First-principles data

Within PBEsol, KIrS₂ (P6₃/mmc, hexagonal) is found to have a cell volume per atom of 19.5 Å^3/atom.

coesite (SiO2) (C2/c) was studied in HSE06, where its cell volume per atom equals 11.6 Å^3/atom. In experiments on it, the volume is 12.71 Å³/atom (diffraction).

Within PET-OMAD-S (machine-learned potential), Hf5Ta (P-62m) is found to have a cell volume per atom of 21.0 Å^3/atom.

Hf₆CoSe₂ (P6̄2m, hexagonal) was studied in HSE06, where its cell volume per atom equals 18.6 Å^3/atom.

Within LDA, C₅H₃Cl₂HgI₂As (C2/c, monoclinic) is found to have a cell volume per atom of 19.3 Å^3/atom.

Within r2SCAN, CaSe₂ (Pna2₁, orthorhombic) is found to have a cell volume per atom of 26.4 Å^3/atom.

NbRu₂Co (Pmm2, orthorhombic) was studied in HSE06, where its cell volume per atom equals 13.4 Å^3/atom.

strontium fluorotitanate (Fm3̄m, cubic) was studied in r2SCAN, where its cell volume per atom equals 19.7 Å^3/atom.

Within PBEsol, Sc3CoIn (P63/mmc) is found to have a cell volume per atom of 20.3 Å^3/atom.

Within HSE06, KCd₂InS₄ (I4̄2m, tetragonal) is found to have a cell volume per atom of 27.8 Å^3/atom.

CaPdO₃ (P6₃/mmc, hexagonal) was studied in SCAN, where its cell volume per atom equals 12.6 Å^3/atom.

A15 Mo₃Pt (under biaxial strain of -2% in the (001) plane) was studied in PBEsol, where its cell volume per atom equals 14.8 Å^3/atom. Experiment gives unstrained Mo3Pt (Pm-3n) a volume of 15.50 Å³/atom (diffraction).

CSi₄ (Imm2, orthorhombic) was studied in PET-OMAD-S (machine-learned potential), where its cell volume per atom equals 15.4 Å^3/atom.

Within HSE06, PtZn3 (I4/mmm) is found to have a cell volume per atom of 14.2 Å^3/atom.

Within MACE-MPA-0 (machine-learned potential), AgAuNiSn (P3m1, trigonal) (P = 2.5 GPa) is found to have a cell volume per atom of 17.8 Å^3/atom.

Within HSE06, chalcopyrite cadmium germanium diphosphide (under biaxial strain of +0.8% in the (110) plane) is found to have a cell volume per atom of 22.7 Å^3/atom. In experiments on unstrained CdGeP2 (I-42d), the volume is 22.15 Å³/atom (diffraction).

Within r2SCAN+rVV10, ReMo₂Se₄Te₂ (P3m1, trigonal) is found to have a cell volume per atom of 23.1 Å^3/atom.

Within r2SCAN, Zr2C (P-3m1) is found to have a cell volume per atom of 17.5 Å^3/atom.

GeNH₆F (R3m, rhombohedral) was studied in r2SCAN+D3(BJ), where its cell volume per atom equals 10.0 Å^3/atom.

Pb₃ZnS₂Se₂ (P3m1, trigonal) was studied in r2SCAN, where its cell volume per atom equals 31.8 Å^3/atom.

Sr2SI2 (R-3m) was studied in r2SCAN+D3(BJ), where its cell volume per atom equals 36.9 Å^3/atom.

CoPtAg2Al4 (P4mm) was studied in r2SCAN, where its cell volume per atom equals 14.6 Å^3/atom.

PdTaF6 (Fm-3m) (at 2 GPa) was studied in r2SCAN, where its cell volume per atom equals 18.9 Å^3/atom.

B20 chromium monogermanide (P2₁3, cubic) was studied in MACE-MPA-0 (machine-learned potential), where its cell volume per atom equals 13.8 Å^3/atom.